Task: estimate the PBEsol result for In4LiI5 (R-3m).
Answer: theoretical VBM–CBM gap 0.64 eV

Q: What does PBEsol+SOC give for Hf3MoAl2 (P-3m1)?
A: The theoretical VBM–CBM gap is 0.00 eV.

Q: What does HSE06 give for CsNaTeBr4Cl2 (C2)?
A: The theoretical VBM–CBM gap is 3.48 eV.

Task: estimate the HSE06 result for Li6NBr3 (P-3m1) (keeping the Li6NCl3 lattice).
Answer: theoretical VBM–CBM gap 3.12 eV

Q: What does HSEsol give for Ag10PtAu (Fmmm) (+3% equibiaxial strain in (100), other strain components zero)?
A: The theoretical VBM–CBM gap is 0.00 eV.

Q: What does HSE06 give for Ca2Ag2SeTeF2 (P4mm) (keeping the Sr2Ag2SeTeF2 lattice)?
A: The theoretical VBM–CBM gap is 1.44 eV.

Q: What does HSEsol+SOC give for TaMoSi (Cmcm)?
A: The theoretical VBM–CBM gap is 0.00 eV.

Task: estimate the HSE12 result for Ir3Mg (Cmmm).
Answer: theoretical VBM–CBM gap 0.00 eV

Task: estimate the AM05 result for RuZn6 (Fm-3m).
Answer: theoretical VBM–CBM gap 0.00 eV

Task: estimate the DD-PBE0+SOC result for HSbS2 (C2/m) (+0.8% biaxial strain in the (010) plane).
Answer: theoretical VBM–CBM gap 1.95 eV

Task: estimate the r2SCAN result for Be3CdZn3Se7 (R3m) (on the lattice of Be3CdZn3S7).
Answer: theoretical VBM–CBM gap 1.97 eV

Q: What does MGGAC give for SnGe4Si (P3m1)?
A: The theoretical VBM–CBM gap is 0.59 eV.

Task: estimate the WC result for Ba2LaNbO6 (I4/m) (+0.8% uniaxial strain along [100]).
Answer: theoretical VBM–CBM gap 3.04 eV

Task: estimate the HISS+SOC result for ZnCdAs2O7 (Cc).
Answer: theoretical VBM–CBM gap 5.13 eV

Q: What does LDA give for KAg2YCl6 (R-3)?
A: The theoretical VBM–CBM gap is 2.82 eV.

Q: What does RS-DDH give for indium tantalate (C2/m)?
A: The theoretical VBM–CBM gap is 5.98 eV.

Q: What does optB88-vdW give for SnMoS4 (Amm2)?
A: The theoretical VBM–CBM gap is 0.00 eV.

Q: What does TPSSh give for r-BN (R3m) (-1.5% uniaxial strain along [11-20])?
A: The theoretical VBM–CBM gap is 4.96 eV.
As measured, unstrained BN (3-layer polytype, R3m) has an optical gap of 5.95 eV (8 K, micro-photoluminescence).

Task: estimate the r²SCAN+D4 result for Ga5AlN6 (Cmmm) (+2% isotropic strain within the (001) plane).
Answer: theoretical VBM–CBM gap 1.11 eV

Task: estimate the HSE06 result for silicon dioxide (C2) (-0.8% isotropic strain within the (010) plane).
Answer: theoretical VBM–CBM gap 7.52 eV
Measurements on unstrained SiO2 (phase not stated) find a band gap of 8.8 eV.

Q: What does PBEsol give for Ti3Co2Cu3 (P-62m)?
A: The theoretical VBM–CBM gap is 0.00 eV.

Q: What does r²SCAN+rVV10 give for nickel digermanide (Pnnm) (keeping the PtGe2 lattice)?
A: The theoretical VBM–CBM gap is 0.00 eV.

Q: What does HSE06 give for Mn3Al2Sn (P-3m1) (remark: doubtful: it relaxed to a cell whose proportions differ from the given one's by over 8%)?
A: The theoretical VBM–CBM gap is 0.00 eV.

Task: estimate the HISS result for VCo3Al2 (P4/mmm) (+2.4% [001] uniaxial strain).
Answer: theoretical VBM–CBM gap 0.00 eV

Task: estimate the DD-RSH-CAM result for sodium metaborate (Cmc21) (-1.5% [010] uniaxial strain).
Answer: theoretical VBM–CBM gap 9.35 eV

Task: estimate the PBEsol result for PtRhAl2 (I-4m2).
Answer: theoretical VBM–CBM gap 0.00 eV

Task: estimate the BEEF-vdW result for TlCu3S2 (C2/m).
Answer: theoretical VBM–CBM gap 0.49 eV

Q: What does HSE06 give for Ag3As (Pm-3m)?
A: The theoretical VBM–CBM gap is 2.04 eV.

Task: estimate the HSEsol result for HfMoWC2 (R3m) (keeping the HfTiWC2 lattice).
Answer: theoretical VBM–CBM gap 0.00 eV

Task: estimate the HSE06 result for Tl2HgSiSe4 (I-42m) (sheared by +1.2% between the [110] and [001] axes).
Answer: theoretical VBM–CBM gap 1.45 eV

Task: estimate the HSE06 result for LuOsSi3 (I4mm).
Answer: theoretical VBM–CBM gap 0.00 eV

Task: estimate the ωB97X result for B4PAs2Sb (Pmm2) (-0.5% biaxial strain in the (100) plane).
Answer: theoretical VBM–CBM gap 5.83 eV